First-principles data

[PBE] natisite-type Li2TiSiO5, (001) in-plane biaxial strain of +1.5%: hole effective mass m_h* harmonically averaged over directions = 1.506 mₑ, E_strain = 2.839 meV atom⁻¹, mean biaxial stress (tension positive) = 2.824 GPa
[PBEsol] hexagonal NiS (space group P63/mmc), in the unit cell of CuS: calculated energy gap = 0.00 eV [measured: unstrained NiS (hexagonal NiAs-type, low-temperature phase, P63/mmc): band gap = 0.15 eV (single crystal, optical reflectivity)]
[MACE-MPA-0 (machine-learned potential)] rock-salt LaN (space group Fm-3m): B_0 = 124 GPa [measured: bulk modulus = 135 GPa (rocksalt (B1), powder, 300 K, high-pressure XRD)]
[PBE] cubic Zr6Ir7Ni8Al8 (space group Fm-3m): net spin moment = 0.00 μB per atom
[PBE] cubic SrZrO3 (space group Pm-3m): E_f = -3.21 eV per atom [measured: SrZrO3 (Pnma): formation enthalpy = -3.686 eV/atom (298 K)]
[PBE] PtNi5 (space group P2/m), +1.5% uniaxial strain along [010]: distance from nickel to the furthest atom in its first coordination sphere = 2.644 Å, avg. transverse strain ε_T = -0.491 %
[PBE] tetragonal CaBaZr2O6 (space group P4/mmm): volume per atom = 14.7 A^3/atom
[PBE+U] Ca3GdAl8 (space group R3m): E_f = -0.37 eV per atom
[PBEsol] rhombohedral Sb, -1% [11-20] uniaxial strain: E_strain = 0.462 meV atom⁻¹, σ (uniaxial, tension positive) = -0.538 GPa
[rev-vdW-DF2] olivine-type LiFeAsO4 (remark: doubtful: it includes the strain energy of another functional's geometry): E_f = -1.51 eV per atom
[PBE+D3(BJ)] WVAs2Cl2 (space group P-6m2), at 4 GPa: (V − V_0)/V_0 = -5.370 %
[HSE06] 4H-ZnS (space group P63mc): calculated E_g (direct) = 3.512 eV [measured: band gap = 3.85 eV (4H)]
[LDA] trigonal Sn3PtTe8 (space group P-3m1): density of states N(E) averaged over approximately E_F ± 0.4 eV = 0.506 states/eV per atom
[r2SCAN] cubic LiF (space group Fm-3m): VRH Poisson's ratio = 0.196, isotropic aggregate V_P = 8.153 km s⁻¹, transverse sound velocity v_t of the polycrystalline aggregate = 5.015 km s⁻¹, θ_D^el = 828.1 K [measured: Poisson's ratio = 0.225, longitudinal speed of sound = 7.144 km/s (rock salt, 295 K, adiabatic, Hill average from single-crystal constants, ultrasonic pulse), transverse speed of sound = 4.29 km/s (298 K), Debye temperature = 734 K (from elastic constants, limit T to 0 K)]
[r2SCAN+D3(BJ)] cubic Al4As3P (space group P-43m): E_f = -0.63 eV per atom
[vdW-DF] tetragonal TiVO4 (space group I-4m2): net spin moment = 0.17 μB per atom
[PBE] Ga2AlP3 (space group C222), -1.5% biaxial strain in the (010) plane: distance from aluminum to the furthest atom in its first coordination sphere = 2.367 Å, lattice strain Δd/d_0 of the (010) planes = 1.333 %
[PBEsol] rhombohedral HfNbO4 (space group R-3m), (0001) in-plane biaxial strain of -3%: calculated energy gap = 0.00 eV
[LDA] tetragonal Ni4AgCuSn2 (space group P4/mmm): density of states N(E) averaged over approximately E_F ± 0.2 eV = 0.612 states/eV per atom
[SevenNet-0 (machine-learned potential)] YTaO4 (space group Cmmm): softest optical mode frequency at q = 0 (negative if unstable) = -51.10 cm-1
[PBE] delafossite AgAlO2 (space group R-3m): density = 6.091 g/cm3, mean distance to the closest neighbouring atom = 1.985 Å, length of lattice vector a = 2.917 Å, length of lattice vector c = 18.52 Å, mean Al-site bond distance (CN = 6) = 1.939 Å [measured: a = 2.887, c = 18.316 Å (3-layer polytype, powder XRD)]
[PET-MAD-S 1.6 (machine-learned potential)] monoclinic AuCu3Sn4 (space group C2/m), (001) in-plane biaxial strain of -1.5%: E_strain = 3.669 meV atom⁻¹, mean biaxial stress (tension positive) = -2.035 GPa
[PBE] tetragonal TiMoN (space group I-4m2) (remark: doubtful: it includes the strain energy of another functional's geometry): relative energy E_rel (reference: Imma ordering) = 11.67 meV atom⁻¹
[LDA] Ba2InBi (space group Amm2), +2.4% shear strain between [100] and [001]: calculated energy gap = 0.00 eV